Task: estimate the GW (G₀W₀@PBEsol) result for cubic Si5Ge3 (space group P-43m, #215) (-2.25% uniaxial deformation along [110]).
Answer: calculated band gap 0.63 eV

Task: estimate the PBE result for orthorhombic Ba2Cs2Cl3I3 (space group Pmmm, #47).
Answer: calculated band gap 3.76 eV

Q: What does HSE06@PBE give for monoclinic GaInPAs (space group Pm, #6) (under biaxial strain of +1.2% in the (100) plane)?
A: The calculated band gap is 1.13 eV.

Q: What does HSE06@PBE give for monoclinic Ga3InO6 (space group Cm, #8) (under biaxial strain of +4.5% in the (010) plane)?
A: The calculated band gap is 2.72 eV.
When (In0.25Ga0.75)2O3 (alloy) is measured, the band gap is 4.55 eV (film).

Task: estimate the PBE result for hexagonal Co6TaGe6 (space group P6/mmm, #191) (+1% uniaxial deformation along [1-100]).
Answer: calculated band gap 0.00 eV

Task: estimate the PBE+D3(BJ) result for In2PI (space group R3m).
Answer: calculated band gap 0.92 eV

Q: What does GFN1-xTB (tight binding) give for monoclinic Mo2W2Se7Te (space group Pm, #6) (under biaxial strain of +1.5% in the (100) plane) (remark: doubtful: it relaxed to a cell whose proportions differ from the given one's by over 8%)?
A: The calculated band gap is 0.78 eV.

Task: estimate the GLLB-SC result for rhombohedral GaAlO3 (space group R-3, #148).
Answer: calculated band gap 6.27 eV
Experiment gives GaAlO3 (alloy, R-3c) a band gap of 6.45 eV (film, XPS energy-loss onset).

Q: What does PBE give for monoclinic Ta3HfO8 (space group C2/m, #12)?
A: The calculated band gap is 0.00 eV.

Q: What does PBE0@PBE give for monoclinic AgH4AsO4 (space group P2/m, #10)?
A: The calculated band gap is 3.13 eV.

Task: estimate the PBEsol result for monoclinic ScInO3 (space group C2/m, #12).
Answer: calculated band gap 2.86 eV

Task: estimate the PBEsol result for orthorhombic MoZrGeSi3 (space group Amm2, #38) (-2.25% uniaxial deformation along [100]).
Answer: calculated band gap 0.00 eV

Task: estimate the PBE0@PBE result for tetragonal WZrO5 (space group I4mm, #107) (10 GPa).
Answer: calculated band gap 4.24 eV

Q: What does AM05 give for BiAlPAs (space group R3m)?
A: The calculated band gap is 0.00 eV.

Q: What does PBE give for K2PtBr6 (space group Fm-3m) (at 2 GPa)?
A: The calculated band gap is 0.85 eV.

Task: estimate the r²SCAN result for Cu2GaAlO4 (space group C2/m).
Answer: calculated band gap 1.58 eV
In experiments on CuAl0.5Ga0.5O2 (alloy, R-3m), the band gap is 2.84 eV (optical absorption).

Q: What does GW (G₀W₀@PBE) give for tetragonal ZrO2?
A: The calculated band gap is 5.51 eV.
As measured, it has a band gap of 5.8 eV (tetragonal).

Q: What does PBEsol give for rhombohedral AlFeLa2O6 (space group R-3, #148) (+1.2% uniaxial deformation along [1-100]) (remark: doubtful: the cells may be in different spin or electronic states, so their differences needn't come from the stated change)?
A: The calculated band gap is 0.41 eV.

Task: estimate the WC result for orthorhombic Cd4SSe2Te (space group Pmm2, #25).
Answer: calculated band gap 0.38 eV

Task: estimate the PBE result for monoclinic PdPt3GeSi3 (space group Pm, #6) (-1% uniaxial deformation along [010]).
Answer: calculated band gap 0.00 eV

Q: What does HSE06@PBE give for orthorhombic Zn2CdS2Se (space group Imm2, #44) (in the unit cell of MgZn2S2Se)?
A: The calculated band gap is 2.34 eV.

Q: What does LDA give for hexagonal AlYO3 (space group P6_3/mmc, #194)?
A: The calculated band gap is 3.46 eV.

Task: estimate the B3LYP result for SrTiO3 (space group R3m).
Answer: calculated band gap 3.72 eV
In experiments on SrTiO3 (Pm-3m), the band gap is 3.2 eV (bulk).

Task: estimate the PBE result for rhombohedral HfBa4O6 (space group R-3c, #167) (+1.5% [0001] uniaxial strain, lateral dimensions fixed).
Answer: calculated band gap 3.07 eV